Simulation summary

HSE06 run on orthorhombic In2Al2P3Sb in Pmm2 finished: calculated VBM–CBM gap = 1.54 eV
TM run on tetragonal NbAlO4 in I4_1md finished: m_h* (harmonic average over directions) = 1.685 m₀
PBEsol run on half-Heusler PtHfGe, +3.6% uniaxial strain parallel to [001] finished: volume per atom = 19.1 Å³/atom
HISS run on tetragonal Hg4MgSe4Te in I-4m2 finished: calculated VBM–CBM gap = 0.56 eV
PBEsol run on tetragonal ZnCdTl2F6 in P4/mmm, (001) biaxial strain, ε = +1.2% finished: ΔE vs. the undeformed cell = 1.758 meV atom⁻¹, direction-averaged in-plane stress σ_ip (positive for tension) = 1.474 GPa
r2SCAN run on orthorhombic HgZnAg2Cs2Se4 in C222 finished: m_h* (harmonic average over directions) = 0.541 m₀, highest zone-center phonon frequency of the computed cell = 167.8 1/cm
HSE06 run on rhombohedral NbMg3SbO8 in R3m finished: E_form = -2.40 eV per atom
PBEsol run on Mg2SnHg3Se3Te3 in Cm finished: frequency of the lowest Γ-point optical mode (negative values denote imaginary frequencies) = 26.67 1/cm
PBEsol run on monoclinic BiLaLi2Te4 in P2/m finished: electron band mass = 0.26 m₀
PBEsol+SOC run on trigonal B3P2Sb in P3m1, +1% equibiaxial strain in (0001), other strain components zero finished: calculated VBM–CBM gap = 0.20 eV
PET-OMAD-S (machine-learned potential) run on Mn in R-3m, -1% biaxial strain in the (0001) plane finished: ΔE vs. the undeformed cell = 3.934 meV atom⁻¹, direction-averaged in-plane stress σ_ip (positive for tension) = -6.059 GPa
LDA run on vacancy-ordered double perovskite Cs2TeBr6 finished: calculated VBM–CBM gap = 1.66 eV [observed: optical gap = 1.9 eV (powder, absorption edge)]
AM05+SOC run on TiAl3-type Pd3V, (001) biaxial strain, ε = -1% finished: electronic density of states near the Fermi level (within about 0.2 eV) = 0.871 states/eV per atom, largest local magnetic moment (spin contribution) = 0.411 Bohr magnetons, magnitude of the largest atomic orbital magnetic moment = 0.006 Bohr magnetons
r2SCAN+D3(BJ) run on trigonal GaLiSbH in P3m1 (remark: doubtful: it includes the strain energy of another functional's geometry) finished: E_form = -0.22 eV per atom
rMS-RPBEl run on LaZn2GaAl in Imm2 finished: electronic density of states near the Fermi level (within about 0.2 eV) = 0.278 states/eV per atom
MACE-MPA-0 (machine-learned potential) run on CdZnGe2Bi4 in I-4, -3% biaxial strain in the (001) plane finished: ΔE vs. the undeformed cell = 5.006 meV atom⁻¹, direction-averaged in-plane stress σ_ip (positive for tension) = -0.771 GPa
r2SCAN run on tetragonal NiPt2Fe in P4/mmm, (001) biaxial strain, ε = +0.5% finished: calculated VBM–CBM gap = 0.00 eV
r2SCAN run on orthorhombic SnAg2SrGe in Imm2 finished: frequency of the lowest Γ-point optical mode (negative values denote imaginary frequencies) = 60.92 1/cm
PBEsol run on monoclinic GaInCu2O4 in P2/m finished: incompressibility = 148 GPa
PBEsol run on triclinic SnCa3Ge2Te6 in P1 finished: m_h* (harmonic average over directions) = 0.152 m₀, modulus of rigidity (Hill average) = 19.93 GPa, polycrystalline Young's modulus (Hill) = 50.46 GPa, highest zone-center phonon frequency of the computed cell = 186.1 1/cm, alloy formation enthalpy from the Pm parent compounds CaGeTe2 and CaSnTe2 = 0.806 meV atom⁻¹, Voigt-Reuss-Hill Poisson ratio ν_VRH = 0.266
PBEsol run on tetragonal Cu3Ti5 in P-4m2 finished: electronic density of states near the Fermi level (within about 0.2 eV) = 1.240 states/eV per atom, spin polarisation near the Fermi level = 8.29 %, modulus of rigidity (Hill average) = 59.97 GPa, polycrystalline Young's modulus (Hill) = 156.7 GPa, elastic stiffness constant C11 = 228.1 GPa, elastic stiffness constant C12 = 91.90 GPa
r2SCAN run on cubic Pt7Mn in Fm-3m (remark: not the ground state; doubtful: two programs disagree under PBEsol) finished: electronic density of states near the Fermi level (within about 0.2 eV) = 1.025 states/eV per atom, spin polarisation near the Fermi level = -6.67 %, largest local magnetic moment (spin contribution) = 4.308 Bohr magnetons
PBEsol run on YZrZn4 in F-43m finished: E_form = -0.29 eV per atom
mBEEF run on tetragonal Co2La2O3S2 in I4/mmm (remark: not the ground state) finished: E_form = -2.24 eV per atom